When Pb2BiNbO6 (space group P4/mmm) is calculated with PBE+U, the calculated band gap is 0.00 eV.
We ran HSEsol on AgLiO (space group R3m) and found that its calculated band gap is 0.00 eV.
We ran r²SCAN on SnMgGe2N4 (space group Cm) and found that its calculated band gap is 1.23 eV.
We ran r2SCAN+rVV10 on Al3NiRu2 (space group Pmmm) (+2.25% [100] uniaxial strain, lateral dimensions fixed) and found that its calculated band gap is 0.00 eV.
When B5N2As3 (space group Imm2) is calculated with r²SCAN, the calculated band gap is 0.22 eV.
We ran PBE on Pb2SnBaO6 (space group P4/mmm) and found that its calculated band gap is 0.00 eV.
When tungsten disulfide (space group P63/mmc) (+4.5% equibiaxial strain in (0001)) is calculated with HSE06, the calculated band gap is 0.89 eV. When unstrained WS2 (P63/mmc) is measured, the band gap is 1.4 eV (bulk, indirect).
When Ge5SnN8 (space group Pm) (+0.5% equibiaxial strain in (100)) is calculated with HSE06, the calculated band gap is 2.67 eV.
We ran PBE on GaInP2 (space group P3m1) and found that its calculated band gap is 0.47 eV. In experiments on GaInP2 (alloy, F-43m), the band gap is 1.9 eV (295 K).
When WSnC2 (space group P3m1) is calculated with PBEsol, the calculated band gap is 0.00 eV.
When Mg2SnGeN4 (space group Pc) is calculated with PBEsol, the calculated band gap is 1.80 eV.
When Cu3AgO2 (space group Cmce) ((001) in-plane biaxial strain of +2%, no out-of-plane cell relaxation) is calculated with PBE+D3(BJ)+U, the calculated band gap is 0.56 eV.
When Si2O3H2 (space group R-3) (+1.2% uniaxial strain along [0001]) is calculated with HSE06@PBE, the calculated band gap is 8.15 eV.
When InBN2 (space group R3m) is calculated with GW (G0W0@PBE), the calculated band gap is 1.63 eV.
We ran PBEsol on MoW (space group Cmmm) (+1.5% [001] uniaxial strain, lateral dimensions fixed) and found that its calculated band gap is 0.00 eV.
We ran HSE06@PBE on magnesium aluminate (space group R3m) and found that its calculated band gap is 6.43 eV.
We ran optB86b-vdW on Pd8PI (space group P-4) and found that its calculated band gap is 0.00 eV.
When AlSc3N4 (space group C2/m) (under +2.25% shear between [100] and [010]) is calculated with r2SCANh, the calculated band gap is 1.34 eV.
We ran LDA (VWN)+SOC on fluorite-type In2Au and found that its calculated band gap is 0.00 eV. In the lab, it shows a band gap of 0 eV (a metal, no gap).
When TaBiCl8 (space group P2) is calculated with PBE+D3(BJ), the calculated band gap is 2.31 eV.
We ran PBEsol on CuNa2Br3 (space group P-3m1) (keeping the Ag2CuBr3 lattice) and found that its calculated band gap is 1.61 eV.
When nickel(II) telluride (space group P63/mmc) (keeping the CrTe lattice) is calculated with HSE06, the calculated band gap is 0.00 eV.
We ran mBJ on Zn3STe2 (space group C222) (+2.4% equibiaxial strain in (001)) and found that its calculated band gap is 2.25 eV.
We ran HSE06 on SnNaP (space group P63mc) (+2% equibiaxial strain in (10-10)) and found that its calculated band gap is 1.03 eV. In experiments on unstrained SnNaP (P63mc), the optical gap is 0.95 eV (from a Tauc plot for an indirect gap, at an unstated temperature, by diffuse reflectance).